First-principles data

[PBE+D3] CdCl₄Mg, freestanding sheet: ionization energy = 7.9 eV
[PET-OMAD-S (machine-learned potential)] ZrTiSiGe (Pmmm): bulk modulus = 120 GPa
[LDA] Mo₄SSe₇ (Cm, no. 8), +1.6% uniaxial strain along [010] (remark: doubtful): electron effective mass = 0.54 electron masses
[revPBE] CoMoSi (F4̄3m, no. 216) (remark: doubtful): spin polarisation near the Fermi level = 48.70 %
[PET-MAD-S 1.6 (machine-learned potential)] pyrite-type F₂Mg: volume = 10 Å³ per atom; vs experiment: F2Mg (P42/mnm): volume 10.87 Å³/atom (diffraction)
[PBE+D4] GaSe, sheet: electron affinity = 3.7 eV
[PW91] Janus SnSSe (P3m1): calculated smallest direct gap = 1.180 eV
[GGA-PBE] I₆LiNaO₁₆ (P4̄, no. 81): volume = 16 Å³ per atom